DFT results

With BLYP, we obtain for IrCoNiSi6 (I4mm, No. 107) an atomic volume of 14.8 Å3/atom.

With DFT-PBE, we obtain for TaWSi2 (P4/mmm, No. 123) an atomic volume of 16.5 Å3/atom.

Calculations on Mo (Im-3m, No. 229) with SCAN yield an atomic volume of 15.5 Å3/atom. When it is measured, the volume is 15.58 Å³/atom (diffraction).

With DFT-PBEsol, we obtain for ordered InP0.5As0.5 (P-4m2, No. 115) an atomic volume of 26.8 Å3/atom.

Calculations on LaPdSn (P-62m) with PET-OMat-S (machine-learned potential) yield an atomic volume of 24.3 Å3/atom.

With DFT-PBEsol, we obtain for B11 TiCu (at 6 GPa) an atomic volume of 13.3 Å3/atom. Experiment gives TiCu (P4/nmm) at ambient pressure a volume of 14.22 Å³/atom (diffraction).

With DFT-r2SCAN, we obtain for Ag2Al3 (P-3m1) (-1.5% uniaxial strain along [0001]) an atomic volume of 17.5 Å3/atom.

Calculations on zinc-blende AlP (-0.8% biaxial strain in the (111) plane) with GFN1-xTB (tight binding) yield an atomic volume of 21.2 Å3/atom.

With PET-OMat-S+D3(BJ) (machine-learned potential), we obtain for MgSiN2 (P3m1, No. 156) an atomic volume of 10.8 Å3/atom.

Calculations on LiZnAuSn (F-43m, No. 216) (at 1.5 GPa) with DFT-r2SCAN yield an atomic volume of 17.1 Å3/atom.

With DFT-PBE, we obtain for PrCoNi3C (P6/mmm, No. 191) an atomic volume of 12.9 Å3/atom.

With DFT-PBEsol, we obtain for ordered Ge0.5Si0.5O2 (P2_1/c, No. 14) (+0.75% uniaxial strain along [001]) an atomic volume of 8.6 Å3/atom.

With RPBE, we obtain for PbSe (F-43m, No. 216) an atomic volume of 42.8 Å3/atom. As measured, PbSe (Fm-3m) has a volume of 28.45 Å³/atom (120 K, diffraction).

With PET-OMat-S (machine-learned potential), we obtain for La2FeNiGa4 (Amm2, No. 38) (+1.2% biaxial strain in the (001) plane) an atomic volume of 20.6 Å3/atom.

Calculations on ordered TaAs1.5P0.5 (Cm, No. 8) (-1% uniaxial strain along [001]) with PET-OMat-S (machine-learned potential) yield an atomic volume of 17.8 Å3/atom.

Calculations on PbVS3 (Pm-3m, No. 221) with DFT (LDA) yield an atomic volume of 18.9 Å3/atom.